Computed values

crystal	space group	theory	remark	result	measured
BNbO$_4$	I4$_1$/a, tetragonal	r2SCAN	-	atomic volume 8.2 A^3/atom	BNbO4 (I41/amd): volume 8.81 Å³/atom (diffraction)
K$_2$FeAuF$_6$ (potassium iron gold fluoride)	I4/mmm, tetragonal	r2SCAN+U	-	density 4.36 g/cm³	-
O$_4$SiV$_2$	P$\bar{3}$m1, trigonal	r2SCAN	-	ΔH$_f$ -2.54 eV per atom	-
Ti$_2$NbC (titanium niobium carbide)	P6$_3$/mmc, hexagonal	r2SCAN	-	ΔH$_f$ -0.45 eV per atom	-
NaGaH4	Cmcm	r2SCAN	-	G 8.8 GPa; E 22 GPa	-
EuTcO3	I4/mcm	r2SCAN	the magnetic order is undecided	maximum atomic magnetic moment μ$_{max}$ 6.62 μ_B; magnetic polarization J 0.00 T; abs((N_↑ − N_↓)/(N_↑ + N_↓)) at E$_F$ 0.0 %; energy advantage of parallel spin alignment over the best alternative arrangement -113 meV per magnetic atom	-
BrF$_5$PbSn$_2$	Cm, monoclinic	an optimally tuned hybrid (PBE-based, with a spin-orbit correction)	-	excess of the minimum direct energy gap over E$_g$ as predicted by the optimally tuned hybrid 0.34 eV	-
LiCu$_3$TiSe$_4$ (lithium copper titanium selenide)	P$\bar{4}$3m, cubic	PBE	-	atomic volume 21.2 A^3/atom	-
Mg$_4$Pd$_7$As$_6$ (magnesium palladium arsenide)	Im$\bar{3}$m, cubic	r2SCAN	-	total magnetic moment per atom 0.00 Bohr magnetons per atom	-
As$_2$MnO$_4$	P2$_1$, monoclinic	PBE0	-	PBE0 band gap 5.50 eV	-
Cs2FeAuF6	I4/mmm	r2SCAN+U	-	theoretical bandgap 2.14 eV	-
NiBr$_2$ (nickel bromide)	R$\bar{3}$m, rhombohedral	r2SCAN+rVV10	-	density 5.19 g/cm³; energy relative to competing phases -312 meV per atom; atomization energy per atom 3.32 eV per atom	density 5.098 g/cm³ (trigonal), cohesive energy 2.97 eV per atom